DFT results

We ran r2SCAN, for the best-conducting or the mean polarisation on trigonal Sb$_4$AsSe$_7$ (space group P$\bar{3}$m1, no. 164) (remark: above a zero of ε1 at 0.41 eV that is too damped to count) and found that its energy of the lowest plasmon for the best-conducting or the mean polarisation is 18.22 eV.

We ran r2SCAN+rVV10 on the (110) surface of Ta4Nb4Ru (space group I4/mmm) and found that its surface energy is 2.79 J/m².

We ran r2SCAN+rVV10 on tetragonal TlSe and found that its lattice thermal conductivity along a at 300 K by the Boltzmann equation in r2SCAN is 0.37 W/(m K), its lattice thermal conductivity along b at 300 K by the Boltzmann equation in r2SCAN is 0.37 W/(m K), its lattice thermal conductivity along c at 300 K by the Boltzmann equation in r2SCAN is 0.95 W/(m K), its free path beyond which half of the heat is carried at 300 K by the Boltzmann equation in r2SCAN is 3.5 nm, its mean lattice thermal conductivity with one isotope of each element at 300 K by the Boltzmann equation in r2SCAN is 0.57 W/(m K) and its share of the heat-carrying phonons' scattering that is by four-phonon collisions at 300 K by the Boltzmann equation in r2SCAN is 33.3 %. In experiments on it, the thermal conductivity is 0.62 W/(m K) (295 K, less the electrons' part, lattice part) and the thermal conductivity is 0.5 W/(m K) (300 K).

When BeCN2 (space group I-4m2) is calculated with r2SCAN, the volume is 9.4 Å³ per atom.

We ran r2SCAN on orthorhombic Ba$_4$GaO (space group Cmcm, no. 63) (remark: the magnetic order is undecided) and found that its net magnetic moment is 0.04 μB per atom.

When hexagonal Ba$_3$Te$_2$O$_9$ (space group P6$_3$/mmc, no. 194) is calculated with r2SCAN+rVV10, the formation energy is -2.24 eV per atom.

We ran r2SCAN on orthorhombic Sr$_3$Pd$_2$Au$_9$ (space group Immm, no. 71) and found that its formation energy is -0.58 eV per atom.

When orthorhombic CaFeOSe (space group Pnma, no. 62) is calculated with r2SCAN, the largest atomic moment is 3.03 μB, the magnetisation is 0.00 T and the lead of parallel spins over the best other order is -123 meV per magnetic atom. As measured, CaFeOSe (Cmc21) has an ordered moment of 3.52 μB (for Fe, 5 K, powder neutron diffraction).

When Fe5Co24 (space group I-43m) is calculated with r2SCAN, at 300 K with vibrations, the volume at 300 K with vibrations by r2SCAN is 11.16 Å³ per atom.

When Pt5AlP (space group P4/mmm) is calculated with r2SCAN, the computed band gap is 0.00 eV.

We ran r2SCAN on orthorhombic Ca$_2$SiO$_4$ (space group Imma, no. 74) and found that its net magnetic moment is 0.00 μB per atom.

When the tetragonal CaTiN$_2$(001) surface (space group P4/nmm, no. 129) is calculated with r2SCAN+rVV10, the surface energy is 1.23 J/m².

We ran r2SCAN+U on tetragonal GeV$_3$O$_9$ (space group P4/ncc, no. 130) and found that its computed least direct gap is 1.41 eV.

We ran HSE06 on trigonal LiPmTe$_2$ (space group P3m1, no. 156) and found that its formation energy is -1.52 eV per atom.

We ran r2SCAN+rVV10 on tetragonal PrBi$_2$O$_4$Br (space group P4/mmm, no. 123) (remark: 4f levels left out) and found that its computed band gap is 1.53 eV.

When cubic Cs$_{12}$Rb$_3$Au$_4$ (space group Im$\bar{3}$m, no. 229) is calculated with r2SCAN, the formation energy is -0.12 eV per atom.